Computed values

At the PET-OMat-S+D3(BJ) (machine-learned potential) level, CuInI4 (I-4) shows a G$_{Hill}$ of 7.92 GPa, a Young's modulus E in the Hill approximation of 19.96 GPa, an elastic stiffness constant C$_{11}$ of 18.22 GPa, an elastic stiffness constant C$_{12}$ of 9.19 GPa, an elastic stiffness constant C$_{13}$ of 12.25 GPa and an elastic stiffness constant C$_{33}$ of 23.38 GPa.
In the lab, BaN2 (C2/c) shows a volume of 18.39 Å³/atom (295 K, diffraction). According to HSEsol, barium pernitride (BaN$_{2}$) (C2/c) has a volume per atom of 17.7 Å3/atom.